[DFT (PBE)] antimony telluride, isolated sheet, strained +1.5% along both in-plane axes: calculated band-gap energy = 0.54 eV
[DFT (PBEsol)] Pb₃Si₇ (space group I4̄m2, tetragonal), with the lattice vectors of Sn₃Si₇: calculated band-gap energy = 0.00 eV
[DFT (r2SCAN)] ordered In₀.₅Al₀.₅N (space group P3m1, trigonal): calculated band-gap energy = 1.37 eV [expt.: In0.5Al0.5N (alloy, wurtzite, P63mc): optical gap 2.56 eV (film, sputtered on sapphire, degenerate n-type 10^20-10^21 cm-3, Burstein-Moss shifted)]
[DFT (PBEsol)] ordered Hf₀.₅Zr₀.₅O₂ (space group P4̄m2, tetragonal), biaxial ε_∥ = -1%, (001) plane: calculated band-gap energy = 4.27 eV
[hybrid DFT (HSE06)] SnGeSi₄ (space group P3m1, trigonal), +0.75% uniaxial deformation along [11̄00] (remark: doubtful: the step to a band edge, which was taken from another method's bands, may not hold here): calculated band-gap energy = 0.74 eV
[DFT (r2SCAN)] gamma-TiCu (space group P4/nmm), +1.5% uniaxial strain along [110]: calculated band-gap energy = 0.00 eV
[RPBE] SrHfO3 (space group R3m), at 5 GPa (remark: doubtful): calculated band-gap energy = 3.82 eV [expt.: SrHfO3 (cubic perovskite, Pm-3m) at ambient pressure: band gap 6.1 eV]
[DFT (r2SCAN)] Cu₃NbSe₂S₂ (space group Cmm2, orthorhombic), biaxial ε_∥ = -1%, (001) plane: calculated band-gap energy = 1.62 eV
[GW (G₀W₀@LDA)] NaCl-type sodium iodide, biaxial ε_∥ = +0.8%, (110) plane: calculated band-gap energy = 5.61 eV [expt.: unstrained NaI (Fm-3m): band gap 5.9 eV (300 K, Tl-activated scintillator)]
[LAK] Pb₂TiSnO₆ (space group P4mm, tetragonal), biaxial ε_∥ = +1%, (001) plane: calculated band-gap energy = 2.23 eV
[HSE06@PBE] CSi₂O₆ (space group C2, monoclinic): calculated band-gap energy = 8.44 eV
[hybrid DFT (HSE06)] Ge₂BiSbTe₅ (space group P1, triclinic), P1 ordering, 33% unlike pairs (remark: doubtful: the k-points may have missed a band edge, or a crossing of bands): calculated band-gap energy = 0.40 eV
[HSE06@PBE] CsCl-type rubidium iodide (space group Pm3̄m, cubic), biaxial ε_∥ = +1%, (001) plane: calculated band-gap energy = 4.38 eV [expt.: unstrained RbI (rocksalt, Fm-3m): band gap 6.1 eV]
[PW91] PdO2 (space group P42/mnm), at 2 GPa: calculated band-gap energy = 0.00 eV
[DFT (LDA)] ordered Zr₀.₅Ti₀.₅PCl, isolated sheet, strained +2% along both in-plane axes: calculated band-gap energy = 0.00 eV
[DFT (LDA)] HgPBr (space group Cm, monoclinic), +1.5% biaxial (001) strain at constant perpendicular cell length: calculated band-gap energy = 0.00 eV
[rSCAN] α-NaVO3 (space group C2/c), +2% biaxial strain in the (001) plane, other dimensions held: calculated band-gap energy = 3.45 eV [expt.: unstrained NaVO3 (C2/c): band gap 3.1 eV (powder, 295 K, diffuse reflectance)]
[GFN1-xTB (tight binding)] ordered W₀.₂₅Mo₀.₇₅S₂ (space group Imm2, orthorhombic), biaxial ε_∥ = +1%, (010) plane: calculated band-gap energy = 1.31 eV
[rev-vdW-DF2] Al₃B₅N₈ (space group Pmm2, orthorhombic): calculated band-gap energy = 2.74 eV
[GLLB-SC] Ba₂BiTaS₆ (space group Fm3̄m, cubic), at p = 8 GPa: calculated band-gap energy = 1.40 eV
[DFT (PBEsol)] In5GaSb6 (space group C2/m), at 1 GPa: calculated band-gap energy = 0.00 eV
[AM05] LaLuAl₂O₆ (space group I4̄2m, tetragonal), +1.5% biaxial (001) strain at constant perpendicular cell length: calculated band-gap energy = 3.86 eV
[hybrid DFT (HSE06)] Mn₃Fe₃O₈ (space group R3̄m, rhombohedral) (remark: not the ground state): calculated band-gap energy = 0.00 eV
[MS2] InCu₇O₄ (space group P2/m, monoclinic): calculated band-gap energy = 0.00 eV
[hybrid DFT (HSE06)] GeSc₂Te₄, isolated sheet: calculated band-gap energy = 1.31 eV
[revPBE] aluminum arsenide, +2.25% biaxial (001) strain at constant perpendicular cell length: calculated band-gap energy = 1.46 eV [expt.: unstrained AlAs (zinc blende, F-43m): band gap 2.1 eV (photoresponse of surface barrier contact)]
[GW (G₀W₀@PBE)] wurtzite lithium fluoride, at p = 6 GPa: calculated band-gap energy = 12.39 eV [expt.: LiF (Fm-3m) at ambient pressure: band gap 14.2 eV]
[DFT (LDA)] ZnSiN2 (space group R-3m), +5.4% shear strain between [0001] and [11-20]: calculated band-gap energy = 1.92 eV
[DFT (PBEsol)] Li₂TaSbO₆ (space group R3̄, rhombohedral): calculated band-gap energy = 3.06 eV
[PBE0@PBE] MgZn3S2Se2 (space group P3m1): calculated band-gap energy = 3.39 eV
[HSE06@PBE] ordered Sn₀.₂₅Ge₀.₅Si₀.₂₅O₂ (space group Pmmm, orthorhombic): calculated band-gap energy = 2.97 eV
[DFT (PBEsol)] PdReS₄ (space group Imma, orthorhombic): calculated band-gap energy = 0.00 eV